DFT results

formula	space group	system	method	remark	computed band gap [eV]	observed
HfCu4Zn	F-43m	-	LAK	-	0.00	-
InTi2	Cmcm, orthorhombic	-2.25% biaxial strain in the (001) plane, other dimensions held	DFT-HSE06	-	0.00	-
MgN2Zr	R-3m, rhombohedral	+2% biaxial strain in the (0001) plane	DFT (LDA)	-	1.06	-
B2O3PbS3Zr	P1, triclinic	-	N12	-	2.41	-
In6Ti	Fm-3m, cubic	-	DFT (LDA)	-	0.00	-
AlZn3	R-3m, rhombohedral	+3% biaxial strain in the (0001) plane, other dimensions held	DFT-HSE06	doubtful: it relaxed to a cell whose proportions differ from the given one's by over 8%	0.00	-
CdGa4P4Se	R3m	-0.5% uniaxial strain along [0001]	DD-r2SCANH	-	2.30	-
Ga5In3N8	P3m1, trigonal	-	DFT-HSE06	-	1.44	-
Ir3PtSn8	Pm-3m, cubic	-	DFT (LDA)	-	0.00	-
Al4P3Sb	Amm2, orthorhombic	+2% uniaxial strain along [100]	DFT-r2SCAN	-	0.91	-
barium metatitanate	Amm2, orthorhombic	+1.12% shear strain between [100] and [001]	DFT-HSE06	-	3.83	unstrained BaTiO3 (P4mm): band gap 3.1 eV (single crystal)
S2Se2TeZn5	Imm2, orthorhombic	-	DFT-PBEsol	-	0.99	-
T2-MgAl2C2	P-3m1	-	DSH	-	2.60	-
Hf3SSe3Te2	P1, triclinic	-	optB88-vdW	-	0.20	-
LaPtRh	Imma, orthorhombic	-	DFT (LDA)	-	0.00	-
Pd2Pt	Cmcm, orthorhombic	-	DFT-HSE06	-	0.00	-
AlInN2	R-3m, rhombohedral	+1.6% biaxial strain in the (11-20) plane, other dimensions held	DSH	-	2.75	Al0.5In0.5N (alloy, wurtzite, P63mc): optical gap 2.56 eV (film, sputtered on sapphire, degenerate n-type 10^20-10^21 cm-3, Burstein-Moss shifted)
Bi2Te5	C2/m, monoclinic	-	r2SCAN+D3(BJ)	-	0.67	-
CuAu-ordered AsGa2P	-	1 + 1 superlattice	MS2	-	1.48	GaP0.5As0.5 (alloy, F-43m): band gap 2.05 eV
TaVW2	Imm2	-	DFT-HSE06	-	0.00	-
AlAu2BaCa	I-4m2, tetragonal	on the lattice of BaCaMgAu2	HSE12s	-	0.00	-
HfN2Ta	P-3m1, trigonal	-	DFT-PBEsol	-	0.00	-
magnetite (triiron tetraoxide)	Fd-3m, cubic	at 15 GPa	DFT-HSE06	-	0.00	-
Hg4S4TeZn	I-4, tetragonal	-	DFT-PBEsol	-	0.00	-
Al2CoFe	Fm-3m, cubic	at 5 GPa	MS2	-	0.00	-
Al3NAs2	I-4m2	-	GLLB-SC	-	1.15	-
MnPt8	I4/mmm, tetragonal	+4.5% shear strain between [100] and [001]	r2SCAN+rVV10	-	0.00	-
tetragonal PdO	P42/mmc	+3% uniaxial strain along [001], other dimensions held	DFT-HSE06	-	0.82	unstrained PdO (P42/mmc): optical gap 0.6 eV (298 K, diffuse reflectance)
S5SeSn2Zr	P3m1, trigonal	on the lattice of TiSn2S5Se	rVV10	-	0.31	-
Sr3Ca3Pt3Ag2Au	C2	+2.4% biaxial strain in the (100) plane, other dimensions held	DFT-HSE06	-	0.00	-
B3 beryllium telluride	-	-	r2SCAN+rVV10	-	2.29	band gap 2.8 eV (indirect)
KZn2BO3Cl2	R32	+0.75% biaxial strain in the (0001) plane	DFT-HSE06	-	5.54	unstrained KZn2BO3Cl2 (R32): optical gap 6.42 eV (UV absorption edge)